DFT results

[BLYP] zircon VTbO4: elastic constant C33 = 282 GPa, elastic constant C44 = 43.7 GPa, elastic constant C66 = 18.7 GPa [lab value: C66 13.1 GPa]